Formula; Space group; Case; Functional; Cell volume per atom [Å^3/atom]; lab value
zinc-blende SnC; F-43m; -; PET-OMat-S (machine-learned potential); 16.4; -
corundum-type diindium trioxide; -; under biaxial strain of +1% in the (0001) plane; PET-OMAD-S (machine-learned potential); 12.9; unstrained In2O3 (R-3c): volume 12.61 Å³/atom (diffraction)
InGaSb2; P3m1; -; r2SCAN+D4; 31.7; -
anatase titanium(IV) oxide; I41/amd, no. 141; -; Buckingham (force field); 11.3; volume 11.37 Å³/atom (298 K, diffraction)
SnSi11; Cm, no. 8; at 8 GPa; DFT-r2SCAN; 21.0; -
V2O5 (divanadium pentoxide); I4/mmm, no. 139; -; DFT (LDA); 14.9; V2O5 (Pmmn): volume 12.80 Å³/atom (292 K, diffraction)
Sn3C2Ge; I-4m2, no. 119; -; DFT (LDA); 19.0; -
Ga3Te4; Fd-3m; -; DFT-PBEsol; 28.1; -